First-principles data

Cu7Tl (Fm-3m, no. 225) by PET-OMAD-S (machine-learned potential) -> bulk modulus 143 GPa
AuCuBr6 (P-3) by PBEsol -> volume 26.1 Å³/atom
NaLiPb2S3 (Cm) by PBEsol (remark: doubtful) -> hole mass (harmonic mean over directions) 0.365 m_e
C3Si7 (Cm, no. 8), +0.8% biaxial strain in the (001) plane by PBEsol -> volume 13.6 Å³/atom
Zr4HgC2Bi (P-6m2, no. 187) by r2SCAN -> density of states within about 0.2 eV of the Fermi level 0.479 states/eV per atom
CoIrGeSi3 (R3m, no. 160) by MACE-MPA-0 (machine-learned potential) -> elastic constant C44 43.51 GPa, Poisson's ratio (Hill average) 0.404, longitudinal speed of sound in a polycrystal 5.296 km/s, transverse speed of sound in a polycrystal 2.123 km/s, elastic Debye temperature 291.7 K
Cu2SnSb (Amm2, no. 38) by r2SCAN (remark: doubtful: it includes the strain energy of another functional's geometry) -> formation energy 0.13 eV/atom
Mo2WPd3AlGe2 (Pm, no. 6) by r2SCAN -> volume 15.1 Å³/atom
Y2ScIrAl3Sn2 (Amm2, no. 38) by SevenNet-0 (machine-learned potential) -> formation energy -0.77 eV/atom
Ag2ZnBr2I2 (P1, no. 1) by PET-MAD-S 1.6 (machine-learned potential) -> shear modulus (Hill average) 5.77 GPa, Young's modulus (Hill average) 15.46 GPa, Poisson's ratio (Hill average) 0.340, longitudinal speed of sound in a polycrystal 2.182 km/s, transverse speed of sound in a polycrystal 1.075 km/s, elastic Debye temperature 112.0 K
1T'-MoTe2, +2.25% shear strain between [001] and [010] by rev-vdW-DF2 -> computed band gap 0.00 eV; vs expt.: MoTe2 (P21/m): band gap 0.01 eV (film, 1 layer, Arrhenius fit of resistance near charge neutrality)
Ca2PdPt5Al4 (Cmmm, no. 65) by HSE06 -> formation energy -1.16 eV/atom